Computed values

[r²SCAN] rhombohedral CsLa2H2S2 (space group R-3m, #166): volume = 25.1 Å³/atom
[PBE] trigonal ScMg2 (space group P-3m1, #164): volume = 23.8 Å³/atom
[r²SCAN] orthorhombic Ca2Rh2Al (space group Immm, #71): volume = 20.4 Å³/atom
[HSE06] rhombohedral LuInS3 (space group R-3, #148): volume = 23.0 Å³/atom
[r²SCAN+rVV10] monoclinic BaMgZnI6 (space group Pc, #7): volume = 38.7 Å³/atom
[r²SCAN] rhombohedral YCo3 (space group R-3m, #166): volume = 14.7 Å³/atom [experimental value: volume = 14.77 Å³/atom (diffraction)]
[r²SCAN+rVV10] CLYC (Cs2LiYCl6): volume = 28.0 Å³/atom [experimental value: volume = 28.82 Å³/atom (diffraction)]
[vdW-DF-cx] rhombohedral Sr3O(OH)4 (space group R-3m, #166): volume = 13.2 Å³/atom
[r²SCAN+rVV10] milotaite (PdSbSe): volume = 21.4 Å³/atom [experimental value: volume = 21.02 Å³/atom (diffraction)]
[r²SCAN+rVV10] hexagonal BaC6 (space group P63/mmc, #194): volume = 12.1 Å³/atom
[r²SCAN] cubic Laves phase ThOs2: volume = 19.0 Å³/atom [experimental value: volume = 19.04 Å³/atom (diffraction)]
[r²SCAN+rVV10] Cs2CuHS2 (space group P21/m): volume = 31.1 Å³/atom
[r²SCAN+rVV10] Pd4Pb4GeAs (space group Cm): volume = 21.3 Å³/atom
[r²SCAN+rVV10] Ba2LaN2 (space group R-3m): volume = 27.2 Å³/atom
[r²SCAN+rVV10] trigonal Sc2CBr2 (space group P3m1, #156): volume = 19.9 Å³/atom
[r²SCAN+rVV10] K2Sn2O3 (space group I213): volume = 20.2 Å³/atom [experimental value: K2Sn2O3 (R-3m): volume = 21.28 Å³/atom (diffraction)]
[PBE] cubic WIr3 (space group Pm-3m, #221): volume = 14.8 Å³/atom [experimental value: WIr3 (P63/mmc): volume = 14.35 Å³/atom (diffraction)]
[r²SCAN] hexagonal Ir3In3B (space group P-62m, #189): volume = 16.8 Å³/atom
[PBE] orthorhombic Ba3Si4 (space group Immm, #71): volume = 28.6 Å³/atom
[r²SCAN] cubic Ac2Ti2O7 (space group Fd-3m, #227): volume = 13.7 Å³/atom
[r²SCAN] orthorhombic Na3CH2Cl3 (space group Cmme, #67): volume = 17.3 Å³/atom
[r²SCAN] tetragonal NiRhIr2 (space group I-4m2, #119): volume = 13.3 Å³/atom
[r²SCAN] Pt5CdAs (space group P4/mmm): volume = 16.4 Å³/atom
[r²SCAN+rVV10] Mg2ZnI6 (space group P-31m): volume = 33.6 Å³/atom